We ran r²SCAN on AuCu$_8$ in I4/mmm, no. 139 and found that its calculated band gap is 0.00 eV.
We ran r²SCAN+D3(BJ) on SiCl$_3$At in Pmn2$_1$, no. 31 and found that its electron effective mass is 0.86 m_e.
We ran r²SCAN on Pt$_4$Cu$_3$Al in I4/mmm, no. 139 ((001)-plane biaxial strain: +1%) and found that its lattice constant a is 4.023 Å, its lattice constant c is 13.49 Å, its density is 15.18 g/cm³, its mean distance to the nearest neighbour is 2.614 Å, its shortest distance from Cu to its first shell of neighbours is 2.609 Å and its longest distance from Cu to its first shell of neighbours is 2.845 Å.
We ran GGA-PBEsol on ScHf$_2$In$_3$ in Cmmm, no. 65 and found that its volume is 21.0 Å³/atom.
As measured, unstrained Ga2O3 (C2/m) has a volume of 10.44 Å³/atom (273 K, diffraction). We ran MACE-MPA-0 (machine-learned potential) on α-Ga$_2$O$_3$ in R-3c, no. 167 ((10-10)-plane biaxial strain: +1.2%) and found that its volume is 10.1 Å³/atom.
When Sr6ZnAl in Pmmm is calculated with EV93, the density of states within about 0.4 eV of the Fermi level is 0.977 states/eV per atom.
We ran HSE03 on MgY2S3 in P-3m1 (remark: without LO-TO splitting) and found that its highest zone-center phonon is 349 cm-1.
We ran HSE on Al$_5$N$_3$PAs in R3m, no. 160 (pressurized to 5 GPa) and found that its calculated band gap is 0.00 eV.
We ran EAM (force field) on Ni$_2$Cu$_5$ in C2/c, no. 15 and found that its bulk modulus is 136 GPa.
We ran r²SCAN on CaSc2HfO6 in P-6m2 and found that its formation energy is -3.37 eV/atom.
We ran MACE-MPA-0 (machine-learned potential) on CaMgZnSi$_2$ in I-4m2, no. 119 and found that its volume is 19.7 Å³/atom.
As measured, MgS (Fm-3m) has a volume of 17.61 Å³/atom (diffraction). We ran GGA-PBEsol on MgS in R3m, no. 160 and found that its volume is 22.6 Å³/atom.
When In$_2$SnGeSe$_4$ in P2/m, no. 10 is calculated with PET-OMat-S (machine-learned potential), the volume is 25.6 Å³/atom.
When Na$_2$AgTlF$_6$ in R3, no. 146 (pressurized to 5 GPa) is calculated with HSE, the calculated band gap is 2.81 eV.
When Ti$_6$MoCu in Pmmm, no. 47 is calculated with EAM (force field) (remark: doubtful: it relaxed to a cell whose proportions differ from the given one's by over 8%), the volume is 16.7 Å³/atom.
When SrMgS2O8 in R-3 is calculated with WC, the calculated smallest direct gap is 6.286 eV.
Measurements on Cu2NiSn (alloy, Fm-3m) find a formation enthalpy of -56.39 kJ/mol, or -0.1461 eV/atom (298 K, tin solution drop calorimetry). When Cu$_2$NiSn in P4/mmm, no. 123 is calculated with optB88-vdW, the formation energy is 0.04 eV/atom.
When CaNiSi$_2$ in P6$_3$/mmc, no. 194 is calculated with r²SCAN, the formation energy is -0.60 eV/atom.
Measurements on unstrained S (R-3) find a volume of 24.10 Å³/atom (diffraction). We ran PET-MAD-S 1.6+D3(BJ) (machine-learned potential) on rhombohedral S in R-3 (-1.5% biaxial strain in the (11-20) plane) and found that its volume is 23.2 Å³/atom.
When NiTi in P-3 (+1.12% shear strain between [0001] and [1-100]) is calculated with GGA-PBEsol, the density of states within about 0.4 eV of the Fermi level is 1.187 states/eV per atom, the energy relative to the unstrained cell is 0.206 meV/atom and the shear stress is 0.451 GPa.
When gamma-Ni$_2$SiO$_4$ (pressurized to 20 GPa) is calculated with HLE17, the magnetic moment is 0.57 μB/atom.
We ran PET-MAD-S 1.6+D3(BJ) (machine-learned potential) on NaBiS$_2$ in Cmmm, no. 65 and found that its shear modulus (Hill average) is 28.63 GPa, its Young's modulus (Hill average) is 71.53 GPa, its highest zone-centre vibration of the computed cell is 269.2 cm⁻¹, its energy relative to the I41/amd order is -11.77 meV/atom, its Poisson's ratio (Hill average) is 0.249 and its longitudinal speed of sound in a polycrystal is 4.032 km/s.
We ran HSE on Li5AgO4 in C2/m and found that its calculated smallest direct gap is 3.013 eV and its median energy of the optical transitions is 6.174 eV.
We ran HISS on MnPt$_3$Ni$_{12}$ in P4/mmm, no. 123 and found that its calculated band gap is 0.00 eV.
When Y$_6$CoBiSb in P-6, no. 174 is calculated with LDA (remark: doubtful: the average over energy may be far from the value at the Fermi level itself, and can even change the other way), the density of states within about 0.2 eV of the Fermi level is 1.335 states/eV per atom.
When BaIrCu$_2$ in R-3m, no. 166 is calculated with r²SCAN+rVV10, the formation energy is -0.05 eV/atom.
We ran r²SCAN+rVV10 on GeO in Cmce, no. 64 and found that its density is 5.037 g/cm³, its mean distance to the nearest neighbour is 1.933 Å, its lattice constant a is 4.445 Å, its lattice constant b is 4.736 Å, its lattice constant c is 11.10 Å and its mean distance from the Ge site to its 4 nearest neighbours is 2.143 Å.
We ran PET-OMAD-S (machine-learned potential) on Ba$_2$CaAu in Pmmn, no. 59 ((100)-plane biaxial strain: -2.4%) and found that its volume is 41.1 Å³/atom.
We ran AM05 on Mo$_3$Ru$_3$AgAl in Pmm2, no. 25 and found that its density of states within about 0.2 eV of the Fermi level is 0.968 states/eV per atom.
We ran LDA on Ge$_5$SnS$_5$Se in P3m1, no. 156 ((10-10)-plane biaxial strain: -4.5%) and found that its calculated band gap is 0.00 eV.
We ran vdW-DF3-opt1 on In$_3$Sc$_2$P$_5$ in R-3m, no. 166 and found that its density of states within about 0.2 eV of the Fermi level is 0.231 states/eV per atom.
When CrGaF6 in R-3 (on the lattice of CrAlF6) is calculated with PBEsol+DMFT, the largest lasting moment of a d shell in the paramagnet is 2.940 μB and the largest instantaneous moment of a d shell is 3.022 μB.